First-principles data

orthorhombic perovskite NaO3Os by HSE06 (remark: in its own antiferromagnetic order) → magnetic moment 0.00 μB per atom
CsCl-type CoTi by r2SCAN → magnetic moment 0.45 μB per atom
gadolinium monosilicide (space group Pnma) by vdW-DF-cx (remark: in its own antiferromagnetic order) → magnetic moment 0.00 μB per atom [lab value: saturation moment per atom = 3.65 μB (single crystal, in a saturating field, 4.2 K, pulsed-field magnetization up to 40 T)]
rock-salt manganous oxide (space group Fm-3m) by HSE06 (remark: in its own antiferromagnetic order) → magnetic moment 0.00 μB per atom
titanium carbosilicide (space group P6_3/mmc) by HSE06 → magnetic moment 0.00 μB per atom
Cr5Ge3 (space group I4/mcm) by HSEsol (remark: in its own antiferromagnetic order) → magnetic moment 0.00 μB per atom
A15 vanadium-gallium (space group Pm-3n) by PBEsol → magnetic moment 0.07 μB per atom
CuAl2-type NiZr2 by PBEsol → magnetic moment 0.00 μB per atom
Cu3Au-type HfRh3 by r²SCAN+D4 → magnetic moment 0.00 μB per atom
2-manganese tetraphosphide by LDA → magnetic moment 0.00 μB per atom
cerium monosilicide (space group Pnma) by HSE06 → magnetic moment 0.76 μB per atom [lab value: saturation moment per atom = 0.875 μB (orthorhombic FeB-type, single crystal)]
AsCV2 (space group P6_3/mmc) by r²SCAN0 → magnetic moment 0.00 μB per atom
iron(II) metasilicate (space group Pbca) by HSE06+D3 (remark: D3 may have made this false; in its own antiferromagnetic order) → magnetic moment 0.00 μB per atom
BaMn2Sb2 (space group I4/mmm) by HSE06 (remark: in its own antiferromagnetic order) → magnetic moment 0.00 μB per atom
MnNi (space group P4/mmm) by vdW-DF2 (remark: in its own antiferromagnetic order) → magnetic moment 0.00 μB per atom
ScRh3 (space group Pm-3m) by revPBE+D3 → magnetic moment 0.00 μB per atom